Calculated properties

Calculations on Cs2TlCl3 (Immm, #71) (+0.75% biaxial strain in the (001) plane) with PET-OMAD-S+D3(BJ) (machine-learned potential) yield a mean atomic volume of 36 Å3/atom.
With LDA+SOC, we obtain for BaSc2Mg (Fm-3m, #225) an electronic density of states near the Fermi level (within about 0.2 eV) of 2.185 states/eV per atom and an average vF of 1.569 10⁵ m/s.
With DFT-HSE06, we obtain for RuRh2Al3 (P4/mmm, #123) a B0 of 220 GPa.
With rMGGAC, we obtain for InMnVH6 (P312) (remark: doubtful) a total magnetic moment per atom of 0.1 μ_B/atom.
Calculations on SnSi3 (P-6m2, #187) with DFT-r2SCAN yield a mean atomic volume of 23 Å3/atom.
Calculations on HfSnPtSe6 (R3, #146) with PET-OMat-S+D3(BJ) (machine-learned potential) yield a mean atomic volume of 24 Å3/atom.
Calculations on ThCdNAs (R-3m, #166) (-1.5% uniaxial strain along [11-20]) with SevenNet-0+D3(BJ) (machine-learned potential) yield a lowest zone-center optical phonon frequency (negative if imaginary) of 55.61 cm^-1.
Calculations on Mg3Zn2O5 (Immm, #71) (at 6 GPa) with DFT-r2SCAN yield a lattice thermal conductivity (κxx + κyy + κzz)/3 at 300 K of 18.08 W/m·K and a Tr(κL)/3 at 300 K with zero isotopic mass variance of 18.54 W/m·K.
Calculations on Sr2AgCd (Amm2, #38) with PET-OMAD-S (machine-learned potential) yield an E_f of -0.3 eV atom⁻¹.
Calculations on BaWS4 (I4_1/a, #88) with B3LYP yield a calculated min. direct gap of 2.796 eV.
With DFT (LDA), we obtain for Hf2GeN (P6_3/mmc, #194) (on the lattice of Ti2GeN) an electronic density of states near the Fermi level (within about 0.2 eV) of 0.296 states/eV per atom.
With DFT-PBEsol, we obtain for Ge4S2SeTe (Cm) (at 0.5 GPa) a lowest zone-center optical phonon frequency (negative if imaginary) of 58.41 cm^-1.
With DFT-r2SCAN, we obtain for ZrIrAuAl (F-43m, #216) an electronic density of states near the Fermi level (within about 0.2 eV) of 0.551 states/eV per atom and an average vF of 5.010 10⁵ m/s.
With Tersoff (force field), we obtain for wurtzite BeO (at 6 GPa) a mean atomic volume of 7 Å3/atom. In experiments on BeO (P63mc) at ambient pressure, the volume is 6.90 Å³/atom (diffraction).
Calculations on Hf3Si (Pm-3m, #221) with rSCAN (remark: doubtful: it includes the strain energy of another functional's geometry) yield an E_f of -0.3 eV atom⁻¹.
With DFT-HSE06, we obtain for WTi3 (Cmmm, #65) a lowest zone-center optical phonon frequency (negative if imaginary) of -189.7 cm^-1.
With DFT-HSE06, we obtain for GaAs (I4mm, #107) a calculated bandgap energy of 0.0 eV. Experimentally, GaAs (zincblende, F-43m) has a band gap of 1.42 eV (298 K).
Calculations on Au2TiAl (Fm-3m, #225) with DFT-r2SCAN yield a lowest zone-center optical phonon frequency (negative if imaginary) of 80.25 cm^-1.
With HSEsol+SOC, we obtain for CaLi2AlS4 (I-42m, #121) a calculated bandgap energy of 0.0 eV.
With SG4, we obtain for RbAgSe (P4/nmm) (remark: without LO-TO splitting) a top zone-centre optical mode of 137 cm^-1.
With DFT-PBEsol, we obtain for AgIn2 (P6_3/mmc, #194) a lattice parameter a of 3.349 Å, a lattice parameter c of 13.48 Å, a volumetric mass density of 8.558 g/cm³ and an average nearest-neighbor distance ⟨dNN⟩ of 2.877 Å.
With DFT-HSE06, we obtain for Y2Sc2CSn2 (I4/mmm, #139) a calculated bandgap energy of 0.0 eV.
Calculations on Sc2HfVO (P4/mmm, #123) (on the lattice of Sc2HfNbO) with PBEsol+DMFT yield a largest persistent d-electron local moment in the paramagnet of 1.956 Bohr magnetons, a largest equal-time local magnetic moment of any d shell of 2.672 Bohr magnetons and a quasiparticle mass renormalization of 2.801.
With DFT-r2SCAN, we obtain for L21 Ru2MnGa (remark: not the ground state) a total magnetic moment per atom of 0.6 μ_B/atom.
With DD-RSH-CAM+SOC, we obtain for BaSnF6 (R-3m, #166) (+2% uniaxial strain along [11-20]) a calculated min. direct gap of 11.88 eV.
Calculations on La3YSc4Sb4 (I4mm, #107) with DFT-PBEsol yield a polycrystalline longitudinal sound velocity of 4.410 km s⁻¹, a vt (polycrystal) of 2.439 km s⁻¹ and a Debye temperature from elastic wave velocities of 270.0 K.
Calculations on La2AuGe (Fm-3m, #225) with DFT-PBEsol yield an E_f of -0.7 eV atom⁻¹.
With DFT-r2SCAN, we obtain for La4RuZn (Cmmm) an electronic density of states near the Fermi level (within about 0.2 eV) of 1.373 states/eV per atom, an isotropically averaged Drude plasma energy of 2.574 eV and an orientation-averaged ρλ product of 19.88 10⁻¹⁶ Ω m².
With r2SCAN+D3(BJ), we obtain for Mg2CdZnSe4 (I-42m, #121) a calculated bandgap energy of 2.3 eV.
Calculations on MgSnCl6 (R-3) with GW (G0W0@r2SCAN) yield a calculated min. direct gap of 4.825 eV.
With DFT (LDA), we obtain for NbPt (P2/m, #10) an E_f of -0.7 eV atom⁻¹.
Calculations on Ca2Mg4Te3S3 (C2/m, #12) with PET-OMAD-S (machine-learned potential) yield a vt (polycrystal) of 2.613 km s⁻¹ and a Debye temperature from elastic wave velocities of 301.2 K.